* tetragonal As2 In4 N1 P1 (space group P4̄m2): MACE-MPA-0 (machine-learned potential) atomic volume 24.9 Å³/atom
* hexagonal Ba1 Rh3 Sn2 (space group P6/mmm), biaxial ε∥ = -2%, (112̄0) plane: GGA-PBEsol atomic volume 20.1 Å³/atom
* monoclinic Nb1 O3 (space group P2₁/m): rev-vdW-DF2 atomic volume 10.3 Å³/atom
* C9H5N (space group P-1), at 1 GPa: rVV10 atomic volume 10.1 Å³/atom; vs measured: C9H5N (P-1) at ambient pressure: volume = 11.28 Å³/atom (120 K, diffraction)
* rocksalt CeN, biaxial ε∥ = -0.5%, (111) plane: MACE-MPA-0 (machine-learned potential) atomic volume 16.0 Å³/atom; vs measured: unstrained CeN (Fm-3m): volume = 15.73 Å³/atom (diffraction)
* orthorhombic Ni1 Sc2 Si4 (space group Ibam): r²SCAN atomic volume 17.0 Å³/atom
* monoclinic B1 N8 Sc1 Y6 (space group P2/m): MACE-MPA-0 (machine-learned potential) atomic volume 13.6 Å³/atom
* Ba4Ga3Pb (space group Pmm2): GGA-PBEsol atomic volume 35.3 Å³/atom